Ba2SnTiO6 in P4/mmm, #123 by GGA-PBEsol (remark: without LO-TO splitting) => maximum zone-center phonon frequency (no LO-TO splitting) 674 cm⁻¹
2H-zinc monosulfide by PET-MAD-S 1.6+D3(BJ) (machine-learned potential) (remark: without LO-TO splitting) => maximum zone-center phonon frequency (no LO-TO splitting) 341 cm⁻¹; vs observed: ZnS (F-43m): highest zone-centre phonon 276.9 cm⁻¹ (inelastic neutron scattering at room temperature)
ordered In0.5Al0.5Sb in P3m1, #156 by DFT-LDA (remark: without LO-TO splitting) => maximum zone-center phonon frequency (no LO-TO splitting) 314 cm⁻¹
Ti2CSn MAX phase in P63/mmc, +0.8% biaxial strain in the (0001) plane by GGA-PBEsol (remark: without LO-TO splitting) => maximum zone-center phonon frequency (no LO-TO splitting) 618 cm⁻¹
HfZr2TiO8 in Cmmm, #65, (001)-plane biaxial strain: -3% by GGA-PBE (remark: without LO-TO splitting) => maximum zone-center phonon frequency (no LO-TO splitting) 820 cm⁻¹
CuInSn2O6 in Amm2, #38 by SevenNet-0 (machine-learned potential) (remark: without LO-TO splitting) => maximum zone-center phonon frequency (no LO-TO splitting) 745 cm⁻¹
ordered Cd0.5Zn0.5Te in R3m, #160 by PET-MAD-S 1.6 (machine-learned potential) (remark: without LO-TO splitting) => maximum zone-center phonon frequency (no LO-TO splitting) 175 cm⁻¹
cubic barium zirconium oxide, under uniaxial strain of +2.4% in the [111] direction by revPBE (remark: without LO-TO splitting) => maximum zone-center phonon frequency (no LO-TO splitting) 468 cm⁻¹; vs observed: unstrained BaZrO3 (cubic perovskite, Pm-3m): highest zone-centre phonon 516 cm⁻¹ (single crystal, infrared reflectivity with Kramers-Kronig analysis)
PbCaRu2O6 in I-42m, #121 by SevenNet-0 (machine-learned potential) (remark: without LO-TO splitting) => maximum zone-center phonon frequency (no LO-TO splitting) 558 cm⁻¹
magnesium diiodide in R-3m, #166 by PBE+D3(BJ) (remark: without LO-TO splitting) => maximum zone-center phonon frequency (no LO-TO splitting) 267 cm⁻¹
YScInN3 in P3m1 by GGA-PBE (remark: without LO-TO splitting) => maximum zone-center phonon frequency (no LO-TO splitting) 573 cm⁻¹
boron nitride in F-43m, #216, under uniaxial strain of +1.5% in the [111] direction by CHGNet 0.3.0 (machine-learned potential) (remark: without LO-TO splitting) => maximum zone-center phonon frequency (no LO-TO splitting) 792 cm⁻¹; vs observed: unstrained BN (zinc blende (cubic), F-43m): highest zone-centre phonon 1056 cm⁻¹ (Raman scattering)